DFT results

| compound | space group | experiment | theory | remark | result |
|---|---|---|---|---|---|
| ordered Cd0.75Hg0.25S0.25Te0.25Se0.5 | No. 8 | - | PBEsol | - | VRH shear modulus G 14.49 GPa; E_Hill 39.65 GPa; highest zone-center phonon frequency of the computed cell 250.1 cm⁻¹; mixing energy relative to Cd3HgSTe3 and Cd3HgSSe3 in the R3m structure 7.545 meV per atom; νH 0.369; longitudinal wave speed cL in a polycrystal 3.360 km/s |
| ordered In0.6Ga0.4P0.4As0.6 | No. 160 | - | MACE-MPA-0+D3(BJ) (machine-learned potential) | - | VRH shear modulus G 25.38 GPa; E_Hill 67.26 GPa; elastic modulus C11 105.4 GPa; elastic modulus C12 46.77 GPa; elastic modulus C13 38.09 GPa; elastic modulus C33 120.2 GPa |
| BaYbPBr | No. 160 | - | PBE | 4f levels left out | VRH shear modulus G 17.37 GPa; E_Hill 43.95 GPa; elastic modulus C11 59.16 GPa; elastic modulus C12 19.68 GPa; elastic modulus C13 19.04 GPa |
| In2Al3Ga5N10 | Pm | - | MACE-MPA-0+D3(BJ) (machine-learned potential) | - | VRH shear modulus G 123.0 GPa; E_Hill 311.8 GPa; highest zone-center phonon frequency of the computed cell 664.0 cm⁻¹; mixing energy relative to InAl4N5 and InGa4N5 in the R-3m structure 19.93 meV per atom; νH 0.268; longitudinal wave speed cL in a polycrystal 7.544 km/s |
| BiSbSeTe2 | No. 160 | - | PBE+D3(BJ) | - | VRH shear modulus G 24.87 GPa; E_Hill 61.87 GPa; elastic modulus C11 81.92 GPa; elastic modulus C12 21.45 GPa; elastic modulus C13 27.99 GPa |
| In2Ga4AlSb7 | No. 160 | - | PET-MAD-S 1.6 (machine-learned potential) | - | VRH shear modulus G 24.89 GPa; E_Hill 63.29 GPa; elastic modulus C11 83.48 GPa; elastic modulus C12 28.96 GPa; elastic modulus C13 24.30 GPa; elastic modulus C33 93.26 GPa |
| Fe3CoB2 | Fmm2 | - | MACE-MPA-0 (machine-learned potential) | - | VRH shear modulus G 152.1 GPa; E_Hill 374.9 GPa |
| ZrSn2GeO8 | No. 6 | - | rigid-ion Morse (force field) | - | VRH shear modulus G 122.0 GPa; E_Hill 313.1 GPa; highest zone-center phonon frequency of the computed cell 916.3 cm⁻¹; mixing energy relative to Sn3GeO8 and Zr3GeO8 in the P2/m structure 0.762 meV per atom |
| ordered Sn0.5Ge0.5Se0.5Te0.5 | No. 160 | - | rev-vdW-DF2 | - | VRH shear modulus G 21.85 GPa; E_Hill 54.31 GPa; elastic modulus C11 81.63 GPa; elastic modulus C12 20.53 GPa; elastic modulus C13 23.23 GPa |
| CdSnP2 | R3m | - | MACE-MPA-0 (machine-learned potential) | - | VRH shear modulus G 14.46 GPa; E_Hill 39.76 GPa; elastic modulus C11 79.85 GPa; elastic modulus C12 51.48 GPa; elastic modulus C13 32.02 GPa; elastic modulus C33 87.78 GPa |
| RuCoSi2 | No. 4 | - | PET-OMat-S (machine-learned potential) | - | VRH shear modulus G 94.56 GPa; E_Hill 245.6 GPa |
| RbCdF3 | No. 221 | shear modulus 25.7 GPa (perovskite (cubic), 298 K, Hill average from single-crystal constants, ultrasonic pulse), C11 109.6 GPa, C12 37.3 GPa, C44 20.4 GPa, Poisson's ratio 0.316 (cubic perovskite, 298 K, Hill average of single-crystal elastic constants, ultrasonic pulse) | SevenNet-0 (machine-learned potential) | - | VRH shear modulus G 22.15 GPa; E_Hill 58.46 GPa; elastic modulus C11 98.91 GPa; elastic modulus C12 31.60 GPa; elastic modulus C44 16.64 GPa; νH 0.320 |
| ordered W0.25Mo0.75SeS0.5Te0.5 | No. 6 | - | SevenNet-l3i5+D3(BJ) (machine-learned potential) | - | VRH shear modulus G 17.24 GPa; E_Hill 46.39 GPa; highest zone-center phonon frequency of the computed cell 388.3 cm⁻¹; mixing energy relative to WMo3Se6Te2 and WMo3S6Te2 in the Pm structure 8.918 meV per atom; νH 0.346 |
| ordered K0.5Rb0.5SrCl3 | No. 65 | - | PET-MAD-S 1.6 (machine-learned potential) | - | VRH shear modulus G 10.28 GPa; E_Hill 26.86 GPa; highest zone-center phonon frequency of the computed cell 242.5 cm⁻¹; νH 0.307; longitudinal wave speed cL in a polycrystal 3.821 km/s; transverse sound velocity vt of the polycrystalline aggregate 2.017 km/s |
| TiSiN2O | Cc | - | MACE-MPA-0+D3(BJ) (machine-learned potential) | doubtful: it relaxed to a cell whose proportions differ from the given one's by over 8% | VRH shear modulus G 51.21 GPa; E_Hill 132.3 GPa; highest zone-center phonon frequency of the computed cell 928.5 cm⁻¹; νH 0.292; longitudinal wave speed cL in a polycrystal 7.650 km/s; transverse sound velocity vt of the polycrystalline aggregate 4.148 km/s |
| Ga2AlBAs4 | No. 6 | - | GFN1-xTB (tight binding) | - | VRH shear modulus G 36.00 GPa; E_Hill 92.74 GPa; highest zone-center phonon frequency of the computed cell 543.4 cm⁻¹ |
| ordered Sn0.125Ge0.25Si0.625 | No. 38 | - | PBEsol | - | VRH shear modulus G 48.32 GPa; E_Hill 119.9 GPa; mixing energy relative to Ge3Si5 and Sn3Si5 in the Amm2 structure 11.70 meV per atom; νH 0.240; empirical-model Hv 7.297 GPa; longitudinal wave speed cL in a polycrystal 6.127 km/s |
| MgCdGe2P4 | I-4 | - | MACE-MPA-0+D3(BJ) (machine-learned potential) | - | VRH shear modulus G 23.12 GPa; E_Hill 63.27 GPa; highest zone-center phonon frequency of the computed cell 365.2 cm⁻¹; νH 0.368; longitudinal wave speed cL in a polycrystal 5.372 km/s; transverse sound velocity vt of the polycrystalline aggregate 2.454 km/s |
| In3GaSbP3 | Amm2 | - | MACE-MPA-0 (machine-learned potential) | - | VRH shear modulus G 26.81 GPa; E_Hill 70.33 GPa; highest zone-center phonon frequency of the computed cell 316.5 cm⁻¹; mixing energy relative to In3GaSb4 and In3GaP4 in the Amm2 structure 8.402 meV per atom; νH 0.311; empirical-model Hv 4.049 GPa |
| ordered MgZnSn0.5Si0.5O4 | No. 44 | - | rigid-ion Morse (force field) | - | VRH shear modulus G 52.45 GPa; E_Hill 141.0 GPa; highest zone-center phonon frequency of the computed cell 905.5 cm⁻¹; mixing energy relative to Mg4SnSiO8 and Zn4SnSiO8 in the F-43m structure 0.521 meV per atom; νH 0.344; longitudinal wave speed cL in a polycrystal 6.592 km/s |
| NaCl-type SrSe | - | - | PET-OMAD-S+D3(BJ) (machine-learned potential) | - | VRH shear modulus G 29.42 GPa; E_Hill 74.42 GPa; elastic modulus C11 125.5 GPa; elastic modulus C12 16.38 GPa; elastic modulus C44 18.94 GPa; νH 0.265 |
| ordered InCl0.5I0.5 | No. 12 | - | PBEsol | - | VRH shear modulus G 8.43 GPa; E_Hill 22.23 GPa; νH 0.319; longitudinal wave speed cL in a polycrystal 2.476 km/s; transverse sound velocity vt of the polycrystalline aggregate 1.277 km/s; Debye temperature ΘD from the average sound velocity 134.8 K |
| Ba2SrHf2TiO9 | No. 65 | - | MACE-MPA-0 (machine-learned potential) | - | VRH shear modulus G 97.51 GPa; E_Hill 243.8 GPa; highest zone-center phonon frequency of the computed cell 770.5 cm⁻¹; νH 0.250; longitudinal wave speed cL in a polycrystal 6.380 km/s; transverse sound velocity vt of the polycrystalline aggregate 3.683 km/s |
| MgCdO2 | P4/mmm | - | PBEsol | - | VRH shear modulus G 70.45 GPa; E_Hill 182.8 GPa; mixing energy relative to MgO and CdO in the Fm-3m structure 137.7 meV per atom; νH 0.298; longitudinal wave speed cL in a polycrystal 6.361 km/s; transverse sound velocity vt of the polycrystalline aggregate 3.414 km/s |